{"compound": "Rb2Na2MgZn3As4", "space_group": "Fmm2", "system": "at 4.5 GPa", "method": "LDA", "volume [Å³/atom]": 20.9}
{"compound": "GaS", "space_group": "R-3m", "system": "-2% uniaxial strain along [11-20]", "expt.": "unstrained GaS (P63/mmc): volume = 21.57 Å³/atom (diffraction)", "method": "LDA", "volume [Å³/atom]": 20.3}
{"compound": "MgZnSSe", "space_group": "P-4m2", "system": "+3% biaxial strain in the (001) plane", "method": "r2SCAN+D4", "volume [Å³/atom]": 22.9}
{"compound": "Nb6RhAu", "space_group": "#200", "method": "BLYP", "volume [Å³/atom]": 18.3}
{"compound": "LaIBr2", "space_group": "#36", "method": "HSE06+D3(BJ)", "volume [Å³/atom]": 32.6}
{"compound": "SrAuPtSi2", "space_group": "#119", "method": "HSE12s+SOC", "volume [Å³/atom]": 19.0}
{"compound": "SrPdZnGa2", "space_group": "#119", "method": "vdW-DF-cx", "volume [Å³/atom]": 20.0}
{"compound": "Li4Te3S", "space_group": "P1", "method": "r²SCAN", "volume [Å³/atom]": 25.2}